Fe2N (Pbcn): theory against experiment

Bulk modulus: calculated: GGA-PBEsol 260 GPa | expt.: 162 GPa (ζ)
Formation energy: calculated: r²SCAN -0.004 eV/atom; GGA-PBEsol -0.17 eV/atom; PET-OMat-S (machine-learned potential) -0.09 eV/atom | expt.: -34.01 kJ/mol, or -0.1175 eV/atom (formation enthalpy, powder, 298 K, oxide-melt solution calorimetry); -3.8 kJ/mol, or -0.0131 eV/atom (formation enthalpy, orthorhombic, 298 K); -0.9 kcal/mol, or -0.013 eV/atom (formation enthalpy, ζ orthorhombic)
Net moment: calculated: GGA-PBE 0.993 μB/atom; SCAN 1.271 μB/atom; r²SCAN 0 μB/atom; GGA-PBEsol 0.91 μB/atom | expt.: 0.033 μB (saturation moment per atom, ζ)